We ran DD-PBE0 on Bi4Se4IBr2Cl (Cm) and found that its calculated band gap is 1.9 eV.
We ran DFT-HSE06 on RbAlSe₂ (I4/mcm) and found that its calculated band gap is 4.0 eV.
When cubic LaFeO3 (Pm-3m) is calculated with LAK, the calculated band gap is 0.0 eV.
We ran DFT-HSE06 on LiZn₂GaPb (I-4m2) and found that its calculated band gap is 0.0 eV.
When WCo5 (P-62m) (on the lattice of CuCo5) is calculated with DFT-PBEsol, the calculated band gap is 0.0 eV.
When ordered CsLaS₀.₅Se₁.₅ (P3m1) (+1.5% biaxial strain in the (0001) plane) is calculated with HSE12, the calculated band gap is 3.4 eV.
We ran DFT-HSE06 on CdCN₂ (cadmium carbodiimide) (I-4m2) and found that its calculated band gap is 3.3 eV.
We ran LDA+U on ZnV₂O₆ (zinc metavanadate) (Amm2) and found that its calculated band gap is 2.1 eV. In experiments on ZnV2O6 (C2/m), the band gap is 2.09 eV (powder, diffuse reflectance).